First-principles data

1. NaNiF3 (Pm-3m): r2SCAN+U volume 12.2 Å³ per atom [experiment: NaNiF3 (Pnma): volume 11.42 Å³/atom (diffraction)]
2. gamma-CuI (F-43m): r2SCAN+rVV10 volume 26.7 Å³ per atom [experiment: volume 29.08 Å³/atom (diffraction)]
3. Rb2TaO3(OH) (Cm, no. 8): r2SCAN volume 14.8 Å³ per atom
4. CuIn2 (P4/mmm): r2SCAN volume 20.4 Å³ per atom
5. Tl3(BH4)Cl2 (P3m1, no. 156): vdW-DF-cx volume 20.4 Å³ per atom
6. ZrPdIn (P-62m): r2SCAN+rVV10 volume 19.2 Å³ per atom
7. Cd4GeI4 (I-4, no. 82): r2SCAN+rVV10 volume 37.6 Å³ per atom
8. BeB2Se4 (P42/m): r2SCAN volume 28.3 Å³ per atom
9. Sr3Ca2SnS6 (Cmcm, no. 63): r2SCAN volume 25.7 Å³ per atom
10. kagome CoSn: r2SCAN volume 16.7 Å³ per atom
11. LiBO2 (I-42d): r2SCAN+rVV10 volume 7.1 Å³ per atom [experiment: LiBO2 (P21/c): volume 9.26 Å³/atom (diffraction)]
12. Ra3BaPt2 (P-3m1): r2SCAN volume 48.6 Å³ per atom
13. Tl2IBr (P63/mmc): r2SCAN volume 40.4 Å³ per atom
14. ordered SiNI0.5Br0.5 (C2, no. 5): r2SCAN+rVV10 volume 20.2 Å³ per atom
15. Cs2Pb2Si4O11 (C2, no. 5): r2SCAN volume 18.2 Å³ per atom
16. SrAu2(SO4)4 (C2/c, no. 15): r2SCAN+rVV10 volume 15.3 Å³ per atom
17. Li15AgS8 (F-43m, no. 216): r2SCAN+rVV10 volume 15.5 Å³ per atom
18. Pb2Bi2HgTe5 (P-3m1, no. 164): r2SCAN volume 36.2 Å³ per atom
19. Nd3HfAs5 (P6_3/mcm, no. 193): r2SCAN+rVV10 volume 22.8 Å³ per atom
20. BaHfCl6 (R-3, no. 148): r2SCAN+rVV10 volume 29.4 Å³ per atom
21. K2Sr(CO3)2 (R-3m, no. 166): r2SCAN volume 14.9 Å³ per atom
22. YbCoSi3 (I4mm, no. 107): r2SCAN volume 15.2 Å³ per atom
23. SrMgIn8 (P4/m): PBEsol volume 25.9 Å³ per atom
24. SiOSe (P2_1/c, no. 14): r2SCAN+rVV10 volume 21.2 Å³ per atom